{"formula": "GdCuSn", "sg": "P63mc", "case": "+1% uniaxial strain along [1-100]", "xc": "GGA-PBE", "net moment [μB/atom]": 2.35}
{"formula": "orthorhombic FeSi₂ (iron silicide)", "sg": "No. 69", "xc": "RPBE", "net moment [μB/atom]": 0.00}
{"formula": "triclinic CrBr₂ (chromium bromide)", "sg": "No. 2", "case": "ε_biax = +1% in the (001) plane", "xc": "vdW-DF-cx+U", "net moment [μB/atom]": 0.00}
{"formula": "rhombohedral NaCrSe₂ (sodium chromium selenide)", "sg": "No. 166", "xc": "PBEsol+U", "net moment [μB/atom]": 0.75, "experiment": "saturation moment per atom 0.75 μB (single crystal, in a saturating field, 2 K, SQUID magnetometry)"}
{"formula": "monoclinic CoPtPdNi intermetallic", "sg": "No. 6", "case": "biaxially strained by +1% in the (001) plane, cell otherwise fixed", "xc": "GGA-PBE", "net moment [μB/atom]": 0.85}
{"formula": "orthorhombic ScNiF₅ (scandium nickel fluoride)", "sg": "No. 63", "xc": "r2SCAN meta-GGA", "net moment [μB/atom]": 0.00}
{"formula": "H₂MnO₂", "case": "two-dimensional crystal, +1% equibiaxial in-plane strain", "xc": "r2SCAN meta-GGA", "net moment [μB/atom]": 1.00}
{"formula": "face-centered cubic Ni", "xc": "r2SCAN meta-GGA", "net moment [μB/atom]": 0.74, "experiment": "saturation moment per atom 0.6 μB (fcc)"}
{"formula": "HoAgS2", "sg": "I41/amd", "case": "on the lattice of HoAgSe2", "xc": "GGA-PBEsol", "net moment [μB/atom]": 0.96}
{"formula": "monoclinic Ag₂CoSnO₄ (silver cobalt tin oxide)", "sg": "No. 12", "case": "antiferromagnetic order between adjacent (110) planes", "xc": "DFT-LDA", "net moment [μB/atom]": 0.00}
{"formula": "orthorhombic Na₄Cr₄PAs₃", "sg": "No. 25", "case": "uniaxial strain ∥ [001]: +1.6%", "xc": "GGA-PBE", "net moment [μB/atom]": 0.75}
{"formula": "hexagonal Y₃Co₁₃Si₂ (yttrium cobalt silicide)", "sg": "No. 191", "xc": "GGA-PBE", "net moment [μB/atom]": 0.81}
{"formula": "Ni2MnGa", "sg": "Fm-3m", "case": "+3% biaxial strain in the (111) plane", "xc": "GGA-PBEsol", "net moment [μB/atom]": 1.02, "experiment": "unstrained Ni2MnGa (Fm-3m): saturation moment per atom 1.05 μB"}
{"formula": "orthorhombic Ru₂CoPtAl₄ intermetallic", "sg": "No. 65", "xc": "r2SCAN meta-GGA", "net moment [μB/atom]": 0.06}
{"formula": "rhombohedral Cr2Se3", "sg": "R-3", "case": "+2.4% biaxial strain in the (0001) plane", "xc": "r2SCAN meta-GGA", "net moment [μB/atom]": 1.20}
{"formula": "ilmenite-type MnGeO₃", "case": "ε = +2% along [0001], all other strain components zero", "xc": "GGA-PBEsol", "net moment [μB/atom]": 0.00}